Compound & Space group & System & Method & Remark & Result & lab value \\
\hline
NbPt$_2$ & Immm & Sb on the Pt site, 1 in 18 & DFT-PBEsol & - & electronic density of states near the Fermi level (within about 0.4 eV) 0.520 states/eV per atom & - \\
iron digermanide & I4/mcm & - & DFT (LDA) & - & electronic density of states near the Fermi level (within about 0.4 eV) 0.544 states/eV per atom; spin polarisation of the electronic states near the Fermi level -21.12 %; largest atomic spin magnetic moment 1.558 μB & ordered moment = 1.2 μB (for Fe) \\
Zr2Ni2Si3 & P21/m & Ti substituting for Zr (9-fold site), 1 in 8 & BEEF-vdW & - & electronic density of states near the Fermi level (within about 0.4 eV) 0.502 states/eV per atom & - \\
Ba$_2$MgPd$_4$In$_3$ & P$\bar{4}$m2 & neutral Mg antisite on the Pd site (site 1 of 3), 30-atom cell & r2SCAN+D3(BJ) & - & electronic density of states near the Fermi level (within about 0.4 eV) 0.542 states/eV per atom & - \\
α′-Ag$_3$In & - & Lu on the Ag site, 1 in 24 & optB86b-vdW & doubtful & electronic density of states near the Fermi level (within about 0.4 eV) 0.334 states/eV per atom & - \\
Ca2CoPt3Si4 & P-4m2 & neutral Co-on-Si antisite (site 2 of 3), 30-atom cell & DFT (LDA) & - & electronic density of states near the Fermi level (within about 0.4 eV) 0.614 states/eV per atom; spin polarisation of the electronic states near the Fermi level -7.66 %; largest atomic spin magnetic moment 1.265 μB & - \\
Ca$_3$Ag$_2$Zn$_7$ & C2/m & neutral Ca antisite on the Ag site, 36-atom cell & hybrid DFT (HSE06) & - & electronic density of states near the Fermi level (within about 0.4 eV) 0.377 states/eV per atom & - \\
Pd3SeSTe4 & Cm & Bi substituting for Te (site 1 of 4), 1 in 12 & DFT (r2SCAN) & - & electronic density of states near the Fermi level (within about 0.4 eV) 0.435 states/eV per atom & - \\
CdAs$_4$ & P2$_1$/c & - & revTPSS & - & electronic density of states near the Fermi level (within about 0.4 eV) 0.091 states/eV per atom & - \\
La$_2$RhPtP$_2$ & P3m1 & neutral Rh antisite on the P site (next to 3 Rh), 54-atom cell & mBEEF & - & electronic density of states near the Fermi level (within about 0.4 eV) 0.446 states/eV per atom & - \\
ZrTi5C6 & P4/mmm & - & hybrid DFT (HSE06) & - & electronic density of states near the Fermi level (within about 0.4 eV) 0.105 states/eV per atom & - \\
La$_2$Ni$_2$GeSi & P$\bar{6}$m2 & neutral Ni vacancy (next to 3 Ge), 24-atom cell & hybrid DFT (HSE06) & - & electronic density of states near the Fermi level (within about 0.4 eV) 0.578 states/eV per atom & - \\
La$_2$ZrScBiSb & Imm2 & - & DFT-PBEsol & - & electronic density of states near the Fermi level (within about 0.4 eV) 1.351 states/eV per atom; Hill-averaged shear modulus G$_H$ 26.47 GPa; VRH-averaged elastic modulus E 70.41 GPa; formation energy referenced to the I4mm phases of La$_2$Sc$_2$BiSb and La$_2$Zr$_2$BiSb 27.83 meV atom⁻¹; ν (Hill average) 0.330; longitudinal wave speed c$_L$ in a polycrystal 3.764 km/s & - \\
ScPd$_2$Zn$_3$ & P6/mmm & Pt on the Pd site, 8.33% Pt & HSEsol & - & electronic density of states near the Fermi level (within about 0.4 eV) 0.435 states/eV per atom & - \\
Ta$_6$Mo$_5$Co & Immm & - & r2SCAN+rVV10 & - & electronic density of states near the Fermi level (within about 0.4 eV) 0.582 states/eV per atom & - \\
Sc$_2$FeSi$_2$ & C2/m & Pb on the Si site (3-fold site), 1 in 12 & DFT-PBEsol & - & electronic density of states near the Fermi level (within about 0.4 eV) 0.702 states/eV per atom & - \\